When La<sub>2</sub>GaGe<sub>2</sub> (No. 38) is calculated with DFT-r2SCAN, the largest atomic moment is 0.16 μB, the magnetisation is 0.04 T, the size of the spin polarisation at Fermi level is 13 % and the lead of parallel spins over the best other order is 20.8 meV per magnetic atom.

When K<sub>7</sub>CuF<sub>9</sub> (No. 160) is calculated with DFT-r2SCAN, the largest atomic moment is 0.72 μB, the magnetisation is 0.00 T and the lead of parallel spins over the best other order is -6 meV per magnetic atom.

We ran DFT-r2SCAN on NbCrB4 (P6/mmm) and found that its largest atomic moment is 2.38 μB, its magnetisation is 0.00 T, its size of the spin polarisation at Fermi level is 0.0 % and its lead of parallel spins over the best other order is -26 meV per magnetic atom.

We ran DFT-r2SCAN on copper iron disulfide (CuFeS<sub>2</sub>) (No. 92) and found that its largest atomic moment is 3.34 μB, its magnetisation is 0.00 T and its lead of parallel spins over the best other order is -441 meV per magnetic atom. In the lab, CuFeS2 (chalcopyrite, tetragonal, I-42d) shows an ordered moment of 3.85 μB (for Fe, powder neutron diffraction).

When Sc<sub>3</sub>Zr(BO<sub>3</sub>)<sub>4</sub> (No. 155) is calculated with DFT-PBE, the largest atomic moment is 0.23 μB, the magnetisation is 0.05 T, the size of the spin polarisation at Fermi level is 89 % and the lead of parallel spins over the best other order is 23 meV per magnetic atom.

When Fe<sub>2</sub>CrBr<sub>6</sub> (No. 58) is calculated with r²SCAN+U+rVV10, the largest atomic moment is 3.63 μB, the magnetisation is 0.00 T and the lead of parallel spins over the best other order is -13 meV per magnetic atom.

We ran r²SCAN+U on NaLiV<sub>2</sub>O<sub>4</sub> (No. 12) and found that its largest atomic moment is 1.50 μB, its magnetisation is 0.00 T and its lead of parallel spins over the best other order is -48 meV per magnetic atom.

We ran DFT-PBE on CeGdAl<sub>2</sub>O<sub>6</sub> (No. 26) and found that its largest atomic moment is 6.76 μB, its magnetisation is 0.64 T, its size of the spin polarisation at Fermi level is 100 % and its lead of parallel spins over the best other order is -3 meV per magnetic atom.

We ran r²SCAN+U on Ba<sub>3</sub>Fe<sub>2</sub>O<sub>7</sub> (No. 6) and found that its largest atomic moment is 3.66 μB, its magnetisation is 0.00 T and its lead of parallel spins over the best other order is -11 meV per magnetic atom.

We ran DFT-r2SCAN on ThCo<sub>2</sub>As<sub>2</sub> (No. 139) and found that its largest atomic moment is 1.15 μB, its magnetisation is 0.00 T, its size of the spin polarisation at Fermi level is 0.0 % and its lead of parallel spins over the best other order is -30 meV per magnetic atom.

We ran r²SCAN+U+rVV10 on ZnMnCl<sub>4</sub> (No. 10) and found that its largest atomic moment is 4.48 μB, its magnetisation is 0.00 T and its lead of parallel spins over the best other order is -1 meV per magnetic atom.

We ran r²SCAN+U on manganese cobaltite (Co<sub>2</sub>MnO<sub>4</sub>) (No. 74) (remark: the magnetic order is undecided) and found that its largest atomic moment is 2.65 μB, its magnetisation is 0.00 T and its lead of parallel spins over the best other order is -40 meV per magnetic atom. In the lab, Co2MnO4 (spinel, Fd-3m) shows a saturation moment per atom of 0.0057 μB.

We ran DFT-r2SCAN on LiTlCoS2 (I-4m2) and found that its largest atomic moment is 2.25 μB, its magnetisation is 0.00 T and its lead of parallel spins over the best other order is -115 meV per magnetic atom.

We ran DFT-r2SCAN on Cr<sub>2</sub>SnO<sub>6</sub> (No. 136) and found that its largest atomic moment is 1.80 μB, its magnetisation is 0.50 T, its size of the spin polarisation at Fermi level is 100 % and its lead of parallel spins over the best other order is 36 meV per magnetic atom.

We ran DFT-PBE on CrMnGeC (P63mc) and found that its largest atomic moment is 1.45 μB, its magnetisation is 0.27 T, its size of the spin polarisation at Fermi level is 84 % and its lead of parallel spins over the best other order is 16 meV per magnetic atom.

We ran DFT-PBE on cubic perovskite potassium trifluoronickelate and found that its largest atomic moment is 1.56 μB, its magnetisation is 0.00 T and its lead of parallel spins over the best other order is -187 meV per magnetic atom. In the lab, it shows an ordered moment of 2.2 μB (perovskite, for Ni).